First-principles data

DFT (PBE) predicts that cassiterite (tin(IV) oxide) (remark: without LO-TO splitting) has a highest phonon wavenumber at q = 0 (without LO–TO splitting) of 681 cm⁻¹. Experiment gives SnO2 (P42/mnm) a highest zone-centre phonon of 782 cm⁻¹ (rutile, single crystal, B2g).
DFT (PBE) predicts that HfGeO₄ (hafnium germanate) [Cmmm] (using the TiGeO₄ cell parameters) (remark: without LO-TO splitting) has a highest phonon wavenumber at q = 0 (without LO–TO splitting) of 888 cm⁻¹.
PBE+D3(BJ) gives Mg₂ZnCl₆ [C2/m] (under biaxial strain of +2% in the (100) plane) (remark: without LO-TO splitting) a highest phonon wavenumber at q = 0 (without LO–TO splitting) of 324 cm⁻¹.
DFT (PBEsol) gives GaBN₂ [P3m1] (remark: without LO-TO splitting) a highest phonon wavenumber at q = 0 (without LO–TO splitting) of 1050 cm⁻¹.
MACE-MPA-0 (machine-learned potential) gives Ba2RuNbO6 [P4/mmm] (remark: without LO-TO splitting) a highest phonon wavenumber at q = 0 (without LO–TO splitting) of 568 cm⁻¹.
MACE-MPA-0 (machine-learned potential) predicts that NaLaTi₂O₆ (sodium lanthanum titanate) [Fm-3m] (remark: without LO-TO splitting) has a highest phonon wavenumber at q = 0 (without LO–TO splitting) of 855 cm⁻¹.
SevenNet-l3i5 (machine-learned potential) predicts that Ti3CoSi8 [Pm-3m] (remark: without LO-TO splitting) has a highest phonon wavenumber at q = 0 (without LO–TO splitting) of 375 cm⁻¹.
PET-OMat-S (machine-learned potential) predicts that Li₆CoSn₂ [P-62m] (remark: without LO-TO splitting) has a highest phonon wavenumber at q = 0 (without LO–TO splitting) of 359 cm⁻¹.
DFT (r2SCAN) gives CsCl-type ruthenium monosilicide (under biaxial strain of +3% in the (110) plane) (remark: without LO-TO splitting) a highest phonon wavenumber at q = 0 (without LO–TO splitting) of 270 cm⁻¹.
DFT (PBE) predicts that cubic VFeSb (remark: without LO-TO splitting) has a highest phonon wavenumber at q = 0 (without LO–TO splitting) of 270 cm⁻¹.
MACE-MPA-0 (machine-learned potential) gives In₃GaAl₂N₆ [Cm] (remark: without LO-TO splitting) a highest phonon wavenumber at q = 0 (without LO–TO splitting) of 695 cm⁻¹.
DFT (PBE) predicts that antifluorite dirubidium sulfide [Fm-3m] (biaxially strained by -3% in the (001) plane, cell otherwise fixed) (remark: without LO-TO splitting) has a highest phonon wavenumber at q = 0 (without LO–TO splitting) of 157 cm⁻¹.
Stillinger-Weber (force field) predicts that wurtzite GaN [P63mc] (-1% biaxial strain in the (0001) plane) (remark: without LO-TO splitting) has a highest phonon wavenumber at q = 0 (without LO–TO splitting) of 878 cm⁻¹. When unstrained GaN (P63mc) is measured, the highest zone-centre phonon is 692 cm⁻¹ (300 K, inelastic x-ray scattering).
DFT (PBEsol) predicts that delafossite ScCuO2 [R-3m] (at 3 GPa) (remark: without LO-TO splitting) has a highest phonon wavenumber at q = 0 (without LO–TO splitting) of 709 cm⁻¹.
MACE-MPA-0 (machine-learned potential) gives ZrTa₂ [Fd-3m] (remark: without LO-TO splitting) a highest phonon wavenumber at q = 0 (without LO–TO splitting) of 108 cm⁻¹.
DFT (PBEsol) gives RuNiAl₂ [P4/mmm] (remark: without LO-TO splitting) a highest phonon wavenumber at q = 0 (without LO–TO splitting) of 386 cm⁻¹.